BaPtH4 [I4/mcm]
functional: r2SCAN+rVV10
enthalpy of formation: -0.5 eV/atom

Nb$_3$P$_2$Te$_2$ [#166]
functional: r2SCAN+rVV10
enthalpy of formation: -0.7 eV/atom

LiRhPd2Bi2 [P-3m1]
functional: PBE
enthalpy of formation: -0.3 eV/atom

PbI2 [Pnma]
functional: r2SCAN+rVV10
enthalpy of formation: -0.7 eV/atom
lab value: PbI2 (P-3m1): formation enthalpy -175.5 kJ/mol (standard enthalpy quoted from a thermochemical table)

NaIOF2 [Cmc21]
functional: r2SCAN
enthalpy of formation: -1.6 eV/atom

Na$_3$TbTl$_4$ [#155]
functional: r2SCAN
enthalpy of formation: -0.3 eV/atom

YNi$_3$Ge$_2$ [#191]
functional: r2SCAN
enthalpy of formation: -0.5 eV/atom

Sr$_2$I$_3$Br [#4]
functional: r2SCAN+rVV10
enthalpy of formation: -2.0 eV/atom